At the LDA level, tetragonal NiMgZn₂ (P4/mmm, #123) (lattice fixed to that of NiHgZn₂) shows a theoretical band gap of 0.00 eV. According to GGA-PBEsol, cubic nickel monoantimonide (F4̄3m, #216) has a theoretical band gap of 0.00 eV. At the HSE06+D3(BJ) level, monoclinic MgSn₅O₆ (Cm, #8) (ε_[010] = +1.6%, uniaxial) shows a theoretical band gap of 1.93 eV. At the r²SCAN level, monoclinic Ta₂Nb₂CN₃ (Cm, #8) (ε_[100] = +3%, uniaxial) shows a theoretical band gap of 0.00 eV. At the r²SCAN level, monoclinic MgTiTa₂O₈ (P2, #3) shows a theoretical band gap of 3.21 eV. According to PBEsol0, triclinic LuAg₂GaO₄ (P1̄, #2) (C2/m-type ordering) has a theoretical band gap of 3.07 eV. According to HSE, rock-salt lithium bromide (under 1.5 GPa pressure) has a theoretical band gap of 6.45 eV. Experiment gives LiBr (rock salt, Fm-3m) at ambient pressure a band gap of 7.6 eV (mostly low-temperature values). According to HSE06@PBE, orthorhombic Pd₃Nb₂Se₈ (Pbam, #55) (under 1.5 GPa pressure) has a theoretical band gap of 0.86 eV. At the vdW-DF-cx level, calcite-type gallium orthoborate shows a theoretical band gap of 4.17 eV. At the PBE+D3(BJ) level, NaLiH2 (P4/mmm) (-1% biaxial strain in the (001) plane) shows a theoretical band gap of 3.77 eV. According to HSE06@PBE, monoclinic In₅AlP₄As₂ (Cm, #8) has a theoretical band gap of 1.35 eV. At the GW (G0W0@PBE) level, trigonal Sc₂InN₃ (P3̄m1, #164) (ε_[0001] = -1%, uniaxial) shows a theoretical band gap of 2.08 eV. At the GGA-PBE level, tetragonal TaNb₂MoCo₈ (P4̄m2, #115) shows a theoretical band gap of 0.00 eV. At the GW (G0W0@LDA) level, zinc monoxide (ε_[112̄0] = +1%, uniaxial) shows a theoretical band gap of 2.38 eV. When unstrained ZnO (P63mc) is measured, the band gap is 3.37 eV (powder, 10 K, photoluminescence). At the WC level, trigonal In₂AlSb₃ (P3m1, #156) (ε_[112̄0] = +2%, uniaxial) shows a theoretical band gap of 0.24 eV. At the AM05 level, monoclinic YSc₆InN₈ (C2/m, #12) (under 3 GPa pressure) shows a theoretical band gap of 0.33 eV.